Simulation summary

CaSi2 (P6/mmm), on the lattice of BaSi2 by PBEsol+SOC → average DOS within approximately ±0.2 eV of the Fermi level 0.542 states/eV per atom
Rh (R-3m) by LDA (VWN) → average DOS within approximately ±0.2 eV of the Fermi level 1.507 states/eV per atom, mean Fermi velocity ⟨vF⟩ 4.046 10⁵ m/s
PtZr6Si2 (P-62m, hexagonal) by rSCAN → average DOS within approximately ±0.2 eV of the Fermi level 0.952 states/eV per atom
InSrLa2 (P4/mmm, tetragonal) by PBEsol+D3(BJ)+SOC (remark: doubtful) → average DOS within approximately ±0.2 eV of the Fermi level 1.581 states/eV per atom
Zr4B2TeSe (P-6m2, hexagonal) by r2SCAN → average DOS within approximately ±0.2 eV of the Fermi level 0.459 states/eV per atom
GaCo3Mg2 (R-3m, rhombohedral), -1% (0001) biaxial strain by LDA (VWN) → average DOS within approximately ±0.2 eV of the Fermi level 0.991 states/eV per atom, spin polarization P close to the Fermi level -53.17 %, largest local spin magnetic moment μ_spin 1.209 Bohr magnetons
ordered Ti0.5Hf0.5Ga3 (P4/mmm, tetragonal), same cell size and shape as ScHfGa6 by LDA (remark: doubtful) → average DOS within approximately ±0.2 eV of the Fermi level 0.543 states/eV per atom
AgAu5 (P-62m, hexagonal), under +2.25% shear between [0001] and [11-20] by r2SCAN+SOC → average DOS within approximately ±0.2 eV of the Fermi level 0.286 states/eV per atom
ZrPd (Cmcm) by r2SCAN → average DOS within approximately ±0.2 eV of the Fermi level 0.563 states/eV per atom, mean Fermi velocity ⟨vF⟩ 3.606 10⁵ m/s, Voigt–Reuss–Hill shear modulus 36.89 GPa, E_Hill 102.2 GPa, Hill-averaged Poisson ratio 0.385, longitudinal sound velocity vl (polycrystalline) 4.780 km s⁻¹
AgCu3SnMg (R3m, rhombohedral) by PBEsol → average DOS within approximately ±0.2 eV of the Fermi level 0.158 states/eV per atom, Voigt–Reuss–Hill shear modulus 50.46 GPa, E_Hill 131.0 GPa, second-order elastic constant C11 182.1 GPa, second-order elastic constant C12 73.63 GPa, second-order elastic constant C13 71.40 GPa
In2B3P2Sb3 (Imm2, orthorhombic), same cell size and shape as In2B3As2Sb3 by PBEsol → average DOS within approximately ±0.2 eV of the Fermi level 0.204 states/eV per atom
LaCaS2 (P4/mmm, tetragonal) by HSEsol → average DOS within approximately ±0.2 eV of the Fermi level 0.241 states/eV per atom, mean Fermi velocity ⟨vF⟩ 9.812 10⁵ m/s
AlZnPdBa (R3m, rhombohedral) by LDA → average DOS within approximately ±0.2 eV of the Fermi level 0.727 states/eV per atom, mean Fermi velocity ⟨vF⟩ 4.926 10⁵ m/s
Rh3Sc2Y (P4/mmm, tetragonal) by MS-B86bl (remark: doubtful) → average DOS within approximately ±0.2 eV of the Fermi level 0.333 states/eV per atom
FeRh2In (Fm-3m) by LDA → average DOS within approximately ±0.2 eV of the Fermi level 1.209 states/eV per atom, mean Fermi velocity ⟨vF⟩ 1.727 10⁵ m/s, spin polarization P close to the Fermi level -85.96 %, largest local spin magnetic moment μ_spin 3.055 Bohr magnetons
Fe4RuTa (F-43m, cubic) by r2SCAN → average DOS within approximately ±0.2 eV of the Fermi level 0.802 states/eV per atom, spin polarization P close to the Fermi level -37.81 %, largest local spin magnetic moment μ_spin 2.699 Bohr magnetons
CoFeMoSi (F-43m, cubic) by WC → average DOS within approximately ±0.2 eV of the Fermi level 0.764 states/eV per atom, mean Fermi velocity ⟨vF⟩ 2.710 10⁵ m/s, spin polarization P close to the Fermi level 37.02 %, largest local spin magnetic moment μ_spin 1.185 Bohr magnetons
Zn2La3Ba (P4mm, tetragonal) by HSE06 (remark: doubtful) → average DOS within approximately ±0.2 eV of the Fermi level 0.611 states/eV per atom
Fr2WOCl5 (I4mm), at 4 GPa by PBEsol → average DOS within approximately ±0.2 eV of the Fermi level 0.365 states/eV per atom
TiCoAl5 (P4/mmm) by PBEsol → average DOS within approximately ±0.2 eV of the Fermi level 0.397 states/eV per atom, Voigt–Reuss–Hill shear modulus 79.77 GPa, E_Hill 196.1 GPa, second-order elastic constant C11 240.5 GPa, second-order elastic constant C12 50.51 GPa, second-order elastic constant C13 66.03 GPa
4H-Ag (P6_3/mmc, hexagonal), [11-20] axis strained by +2.4%, remaining dimensions unchanged by HSE06 → average DOS within approximately ±0.2 eV of the Fermi level 0.242 states/eV per atom, mean Fermi velocity ⟨vF⟩ 14.77 10⁵ m/s, strain energy Es 3.702 meV per atom, σ (uniaxial, tension positive) 2.735 GPa
SnIrSe4 (C2/m, monoclinic), -1.6% (100) biaxial strain by HSE06+D3(BJ) → average DOS within approximately ±0.2 eV of the Fermi level 0.412 states/eV per atom, strain energy Es 6.329 meV per atom, half-trace of the in-plane stress tensor (compression negative) -2.930 GPa
Ti2VMo2 (R-3m) by PBEsol → average DOS within approximately ±0.2 eV of the Fermi level 1.268 states/eV per atom, Voigt–Reuss–Hill shear modulus 51.17 GPa, E_Hill 140.5 GPa, second-order elastic constant C11 245.0 GPa, second-order elastic constant C12 155.1 GPa, second-order elastic constant C13 144.2 GPa
Mn2Sb (P4/nmm) by PBEsol+SOC (remark: not the ground state) → average DOS within approximately ±0.2 eV of the Fermi level 0.948 states/eV per atom, largest local spin magnetic moment μ_spin 2.844 Bohr magnetons, maximum absolute site-resolved orbital moment m_orb 0.025 Bohr magnetons; vs measured: ordered moment = 2.13 μB (single crystal, for Mn, single-crystal neutron diffraction extrapolated to 0 K)
ZnPtSr2 (R3m, rhombohedral) by LDA → average DOS within approximately ±0.2 eV of the Fermi level 0.615 states/eV per atom, mean Fermi velocity ⟨vF⟩ 4.463 10⁵ m/s
PdFe3B2 (Fmm2, orthorhombic) by PBEsol+SOC → average DOS within approximately ±0.2 eV of the Fermi level 0.582 states/eV per atom, largest local spin magnetic moment μ_spin 2.299 Bohr magnetons, maximum absolute site-resolved orbital moment m_orb 0.043 Bohr magnetons
In5RhLa (P4/mmm, tetragonal) by PBEsol → average DOS within approximately ±0.2 eV of the Fermi level 0.347 states/eV per atom
Al2La4O (I4/mmm, tetragonal), same cell size and shape as La4Ga2O by HSE03 → average DOS within approximately ±0.2 eV of the Fermi level 0.627 states/eV per atom
NiAs-type ScTe (P6_3/mmc, hexagonal), [1-100] axis strained by +2%, remaining dimensions unchanged by v2-sregTM → average DOS within approximately ±0.2 eV of the Fermi level 0.847 states/eV per atom
Ga3V2Ti (Cmmm, orthorhombic) by r2SCAN+SOC → average DOS within approximately ±0.2 eV of the Fermi level 0.482 states/eV per atom
T′-CuLa2O4, +2% (110) biaxial strain by OFR2 → average DOS within approximately ±0.2 eV of the Fermi level 0.116 states/eV per atom
AlAg (Pmma, orthorhombic) by SCAN → average DOS within approximately ±0.2 eV of the Fermi level 0.178 states/eV per atom, mean Fermi velocity ⟨vF⟩ 9.671 10⁵ m/s